## Au4Ba3Sr [P3m1, trigonal]
r2SCAN results
DOS within ~0.2 eV of E_F: 0.583 states/eV per atom
shear modulus (VRH average): 7.42 GPa
E_Hill: 19.95 GPa
C11: 53.15 GPa
C12: 33.56 GPa
C13: 8.19 GPa

## PuI3, free-standing 2D crystal
PBEsol results
remark: doubtful
DOS within ~0.2 eV of E_F: 2.151 states/eV per atom
near-E_F spin polarization: 100 %

## Cu3AgCo [R3m, rhombohedral]
r2SCAN results
DOS within ~0.2 eV of E_F: 0.423 states/eV per atom
near-E_F spin polarization: -33.94 %
maximum local spin moment: 1.958 μ_B

## Ca3Sr2Ba [P4/mmm, tetragonal], +2% isotropic strain within the (100) plane
TM results
DOS within ~0.2 eV of E_F: 1.621 states/eV per atom

## CuNi2Au4Co [P4mm, tetragonal]
optB86b-vdW results
DOS within ~0.2 eV of E_F: 1.013 states/eV per atom
near-E_F spin polarization: -45.37 %
maximum local spin moment: 1.734 μ_B

## VBSbO [P4/nmm], on the lattice of VBAsO
PBEsol results
DOS within ~0.2 eV of E_F: 0.579 states/eV per atom
near-E_F spin polarization: 40.72 %
maximum local spin moment: 1.996 μ_B

## RhLa3Te2 [I4/mmm, tetragonal], in the unit cell of La3RhSe2
HSE06 results
DOS within ~0.2 eV of E_F: 0.551 states/eV per atom

## A15 Cr3Pt [Pm-3n], +2.25% biaxial strain in the (111) plane
r²SCAN-L results
DOS within ~0.2 eV of E_F: 1.555 states/eV per atom
energy relative to the unstrained structure: 8.538 meV atom⁻¹
avg. in-plane stress (+ = tension): 4.881 GPa

## FeNaP [P4/nmm, tetragonal], at a pressure of 3 GPa
r²SCAN-L results
DOS within ~0.2 eV of E_F: 0.415 states/eV per atom

## Mo6Nb [R-3m, rhombohedral]
PBEsol results
DOS within ~0.2 eV of E_F: 0.518 states/eV per atom

## GaPd6Ba2As [R-3m, rhombohedral], -0.5% [0001] uniaxial strain
OFR2 results
remark: doubtful: the average over energy may be far from the value at the Fermi level itself, and can even change the other way
DOS within ~0.2 eV of E_F: 0.319 states/eV per atom

## Pd3AuY2 [P4mm, tetragonal], under uniaxial strain of +1.5% in the [100] direction, other dimensions fixed
BLYP results
remark: doubtful
DOS within ~0.2 eV of E_F: 0.403 states/eV per atom

## Hg3MgSe2Te2 [Cmmm, orthorhombic]
r2SCAN results
DOS within ~0.2 eV of E_F: 0.385 states/eV per atom

## SnPdSc [P-62m, hexagonal], +2% [0001] uniaxial strain
AM05 results
DOS within ~0.2 eV of E_F: 0.382 states/eV per atom

## MoHf4N4 [I4/m, tetragonal]
r2SCAN results
DOS within ~0.2 eV of E_F: 0.179 states/eV per atom
shear modulus (VRH average): 156.0 GPa
E_Hill: 389.2 GPa
C11: 471.9 GPa
C12: 198.9 GPa
C13: 101.9 GPa

## RuNiCu [Imm2], at 7.5 GPa
PBEsol results
DOS within ~0.2 eV of E_F: 1.440 states/eV per atom
average Fermi velocity: 2.116 10⁵ m/s

## NiAs-type SnPt [P63/mmc, hexagonal], shear strain of +2.4% between the [11-20] and [1-100] directions
MS-PBEl results
DOS within ~0.2 eV of E_F: 0.350 states/eV per atom
average Fermi velocity: 10.08 10⁵ m/s
energy relative to the unstrained structure: 0.372 meV atom⁻¹
shear stress σ_s: 0.504 GPa

## In5Ni2Zr [I4/mmm, tetragonal]
PBEsol results
DOS within ~0.2 eV of E_F: 0.369 states/eV per atom

## AlFeOsTi [F-43m, cubic], +3.6% equibiaxial strain in (001), other strain components zero
WC results
DOS within ~0.2 eV of E_F: 0.772 states/eV per atom
average Fermi velocity: 2.430 10⁵ m/s
near-E_F spin polarization: -79.60 %
maximum local spin moment: 1.130 μ_B

## Pd3Co [Pmmn, orthorhombic], in the unit cell of CoNi3
r2SCAN results
DOS within ~0.2 eV of E_F: 0.730 states/eV per atom
near-E_F spin polarization: -68.15 %
maximum local spin moment: 2.011 μ_B
measured: unstrained Pd3Co (alloy, Fm-3m): ordered moment 2 μB (for Co, neutron diffuse scattering)

## NiZr2HfSi4 [Pm, monoclinic], -2.25% equibiaxial strain in (010), other strain components zero
MS2 results
DOS within ~0.2 eV of E_F: 0.477 states/eV per atom

## MoPt2-type Pt2V [Immm, orthorhombic]
HISS results
DOS within ~0.2 eV of E_F: 0.487 states/eV per atom
average Fermi velocity: 6.677 10⁵ m/s

## CoSr2Ge [R3m, rhombohedral], -2% [0001] uniaxial strain
SG4 results
DOS within ~0.2 eV of E_F: 1.048 states/eV per atom
energy relative to the unstrained structure: 1.571 meV atom⁻¹
uniaxial stress σ (positive in tension): -0.760 GPa

## ZnIn2N [Cmcm, orthorhombic], -1.5% [100] uniaxial strain
N12 results
DOS within ~0.2 eV of E_F: 0.219 states/eV per atom

## MAX-phase GaTi2N
r2SCAN results
DOS within ~0.2 eV of E_F: 0.400 states/eV per atom

## Mo2AlN [P63/mmc], on the lattice of Mo2CrN
HSE06 results
DOS within ~0.2 eV of E_F: 0.419 states/eV per atom

## AuNi2V2 [P4/mbm, tetragonal]
OFR2 results
DOS within ~0.2 eV of E_F: 0.884 states/eV per atom

## CuRh4Sc5 [P4/mmm, tetragonal]
AM05 results
DOS within ~0.2 eV of E_F: 0.429 states/eV per atom

## PbAg7 [Fm-3m, cubic]
PBEsol results
remark: doubtful: the k-mesh, or the interpolation on it, may be too coarse
DOS within ~0.2 eV of E_F: 0.281 states/eV per atom

## MoAg2 [Immm]
WC results
DOS within ~0.2 eV of E_F: 0.936 states/eV per atom
average Fermi velocity: 3.364 10⁵ m/s
near-E_F spin polarization: 37.97 %

## CrV2TiC4 [R3m, rhombohedral], in the unit cell of ZrV2CrC4
EV93 results
DOS within ~0.2 eV of E_F: 0.498 states/eV per atom
near-E_F spin polarization: 11.51 %
maximum local spin moment: 1.826 μ_B

## FeSr2BaO5 [Immm, orthorhombic], NSP calculation
r2SCAN results
DOS within ~0.2 eV of E_F: 0.793 states/eV per atom
total energy with respect to the ferromagnetically initialised solution: 1154 meV per Fe atom